DFT-PBEsol run on ordered Al0.5Ga0.5As (Pmc2_1, No. 26) finished: volume = 23 Å³/atom
DFT-r2SCAN run on HfZrGeO6 (P3m1) finished: volume = 10 Å³/atom
DFT-PBE run on Pt2Si (I4/mmm, No. 139), under biaxial strain of -0.5% in the (001) plane finished: volume = 16 Å³/atom [measured: unstrained Pt2Si (I4/mmm): volume = 15.49 Å³/atom (diffraction)]
PBE+D3(BJ) run on SbPN2Cl4 (Cm, No. 8) finished: volume = 25 Å³/atom
DFT-PBE run on rock-salt LaTe finished: volume = 34 Å³/atom [measured: volume = 32.91 Å³/atom (diffraction)]
DFT-PBE run on AuBiSn2O6 (Pmm2) (remark: doubtful) finished: volume = 14 Å³/atom
DFT-r2SCAN run on Ge2PbC3 (P3m1, No. 156) finished: volume = 14 Å³/atom
SevenNet-l3i5+D3(BJ) (machine-learned potential) run on 2H-WS2 (P63/mmc), -2.25% uniaxial strain along [11-20] finished: volume = 17 Å³/atom [measured: unstrained WS2 (P63/mmc): volume = 17.68 Å³/atom (diffraction)]
MACE-MPA-0 (machine-learned potential) run on ZnMoCs2F6 (Fm-3m, No. 225) finished: volume = 25 Å³/atom
DFT-PBEsol run on PbCdSSe (R3m, No. 160), under biaxial strain of -0.8% in the (0001) plane finished: volume = 24 Å³/atom
DFT-PBE run on AlGa2N3 (P3m1, No. 156) finished: volume = 11 Å³/atom
Stillinger-Weber (force field) run on wurtzite CdTe (P6_3mc, No. 186), Cmc2₁ starting structure finished: volume = 34 Å³/atom [measured: CdTe (F-43m): volume = 34.01 Å³/atom (diffraction)]
CHGNet 0.3.0 (machine-learned potential) run on B2 AlNi (Pm-3m) finished: volume = 12 Å³/atom [measured: volume = 11.96 Å³/atom (diffraction)]
MACE-MPA-0 (machine-learned potential) run on ordered PbS0.5Se0.5 (R-3m, No. 166) finished: volume = 29 Å³/atom
MACE-MPA-0 (machine-learned potential) run on Pb3O2Se (I4/mmm, No. 139) finished: volume = 23 Å³/atom
DFT-PBEsol run on Sr2TiSnO6 (I4/m), +1.6% uniaxial strain along [001] finished: volume = 13 Å³/atom